Calculated properties

formula; space group; functional; compression modulus [GPa]; lab value
monoclinic InGaAs2O8; C2; MACE-MPA-0 (machine-learned potential); 16; -
monoclinic WPt2Ni2; C2/m; PBEsol; 286; -
monoclinic Cd4Hg2S3Se3; Cm; PET-OMAD-S (machine-learned potential); 54; -
tetragonal SrScAg5; I-4m2; PBEsol; 75; -
ZrVC; C2/m; PET-OMAD-S (machine-learned potential); 156; -
monoclinic TaV3Ga4; Cm; PBEsol; 162; -
low cristobalite (silicon dioxide); -; PBEsol; 14; bulk modulus = 16.4 GPa (Hill average of Brillouin-scattering elastic constants)
monoclinic Hf2ZrSe4S2; Cm; PBEsol; 45; -